formula & symmetry & case & theory & remark & result & expt. \\
\hline
HfMoCN & P3m1, #156 & - & rev-vdW-DF2 & - & mean atomic volume 11.5 Å^3/atom & - \\
Sn$_3$C$_2$Ge & P6$_3$mc, #186 & +3% (11$\bar{2}$0) biaxial strain, out-of-plane dimension fixed & GGA-PBEsol & - & near-Fermi-level density of states (DOS, window half-width ≈ 0.4 eV) 0.228 states/eV per atom; average in-plane stress (tensile positive) 5.210 GPa & - \\
HfW$_3$Mo$_2$N$_6$ & C2/m, #12 & (001) plane strained biaxially by -3.6% & GGA-PBE & - & near-Fermi-level density of states (DOS, window half-width ≈ 0.4 eV) 0.382 states/eV per atom; E$_{strain}$ 64.04 meV atom⁻¹; average in-plane stress (tensile positive) -28.24 GPa & - \\
fluorite-type CoSi2 & Fm-3m & - & GFN1-xTB (tight binding) & - & K$_0$ 173 GPa & CoSi2 (Fm-3m): bulk modulus = 158 GPa (298 K, 660 Å film on Si(100), from fitted C11 and C12, Brillouin scattering) \\
Ta3C2Si & P63/mmc & -1.5% biaxial strain in the (0001) plane & r²SCAN & - & computed VBM–CBM gap 0.00 eV & - \\
MnTe & P6$_3$/mmc, #194 & 16 GPa & LDA & doubtful & density of states at the Fermi level 0.764 states/eV per atom; mean Fermi speed 3.724 10⁵ m/s & - \\
Co$_2$NiCu & R3m, #160 & (10$\bar{1}$0) plane strained biaxially by +0.8% & AM05 & - & magnetization M 0.91 Bohr magnetons per atom & - \\
FePd & P6$_3$/mmc, #194 & (0001) plane strained biaxially by -1% & GGA-PBE & - & near-Fermi-level density of states (DOS, window half-width ≈ 0.2 eV) 0.741 states/eV per atom; mean Fermi speed 3.987 10⁵ m/s; spin polarisation of the electronic states near the Fermi level -62.60 %; max. atomic spin moment m$_s$ 2.953 μ_B & unstrained FePd (CuAu type, P4/mmm): ordered moment = 2.9 μB (for Fe, ordered state) \\
CsMgF3 & Pm-3m & - & LDA & - & mean atomic volume 13.8 Å^3/atom & - \\
Sn2Si4C5Ge & Pm & -2.4% uniaxial strain along [100] & LDA & - & near-Fermi-level density of states (DOS, window half-width ≈ 0.4 eV) 0.097 states/eV per atom & - \\
B2 NiAl & Pm-3m & - & LDA & - & a-axis lattice constant 2.837 Å; density 6.229 g/cm³; mean nearest-neighbour distance 2.457 Å & a = 2.887 Å (B2 (CsCl type), stoichiometric), density = 5.86 g/cm³ \\
willemite-II Si3N4 & I-43d & - & GFN1-xTB (tight binding) & without LO-TO splitting & highest Γ-point phonon frequency 751 cm^-1 & Si3N4 (beta, P63/m): highest zone-centre phonon = 1045 cm⁻¹ (ceramic, 300 K, micro-Raman) \\